Task: estimate the PBEsol result for Ti4CrAlN2 (P-6m2) (-0.5% uniaxial strain along [0001]).
Answer: volume 12.5 A^3/atom

Task: estimate the PET-OMat-S (machine-learned potential) result for CdAg3 (Pnnm) ((100) biaxial strain, ε_∥ = +1%, ε_⊥ = 0).
Answer: strain energy E_s 1.949 meV atom⁻¹ and avg. in-plane stress (+ = tension) 1.640 GPa

Q: What does PBE give for CaSO4 (Pmn21) (remark: doubtful)?
A: The hole effective mass m_h* harmonically averaged over directions is 3.861 m₀.

Task: estimate the r2SCAN result for Al6N5Sb (Cm).
Answer: heat of formation -1.13 eV/atom

Q: What does r2SCAN give for LiMoN2 (R-3m)?
A: The volume is 9.6 A^3/atom.

Q: What does r2SCAN give for Ti4Si3Ge (Cmmm) (+1.2% shear, axes [010] and [001])?
A: The density of states within about 0.2 eV of the Fermi energy is 0.492 states/eV per atom.

Q: What does r2SCAN+D3(BJ) give for Al2CS (R-3m)?
A: The calculated bandgap energy is 0.32 eV.

As measured, CrSi2 (P6422) has a highest zone-centre phonon of 456 cm⁻¹ (single crystal, 295 K, circularly polarised Raman).
Task: estimate the PBE result for hexagonal CrSi2 (remark: without LO-TO splitting).
Answer: maximum zone-center phonon frequency (no LO-TO splitting) 466 cm^-1

Q: What does rSCAN give for L12 Pt3Sc (Pm-3m)?
A: The calculated bandgap energy is 0.00 eV.

In experiments on ScAlO3 (perovskite, Pnma), the density is 4.28 g/cm³.
Task: estimate the PBE result for ScAlO3 (P3m1).
Answer: mass density 3.387 g/cm^3, nearest-neighbor distance averaged over all atoms 1.881 Å, unit-cell parameter a 3.142 Å, lattice constant c 6.877 Å and average nearest-neighbor distance at the 6-coordinate Al site 2.269 Å

Task: estimate the PET-OMat-S (machine-learned potential) result for Cs2Cu2Br5I (Fmm2).
Answer: volume 34.6 A^3/atom

Task: estimate the TPSS result for thortveitite-type In2Ge2O7 ([010] axis strained uniaxially by -2%) (remark: doubtful).
Answer: hole effective mass m_h* harmonically averaged over directions 1.188 m₀

Measurements on FeInO3 (P63/mmc) find a volume of 11.67 Å³/atom (296 K, diffraction).
Task: estimate the PBEsol result for LiNbO3-type FeInO3 (remark: not the ground state; doubtful).
Answer: volume 10.7 A^3/atom

Q: What does PET-OMAD-S (machine-learned potential) give for Na3PSe3 (P213) (remark: without LO-TO splitting)?
A: The maximum zone-center phonon frequency (no LO-TO splitting) is 348 cm^-1.

Q: What does r2SCAN give for BaSrHf2O6 (P4/mmm) (-0.5% uniaxial strain along [001])?
A: The strain averaged over the two transverse directions is 0.096 %.

Task: estimate the optB88-vdW result for NiPtSi2 (Pmn21).
Answer: calculated bandgap energy 0.00 eV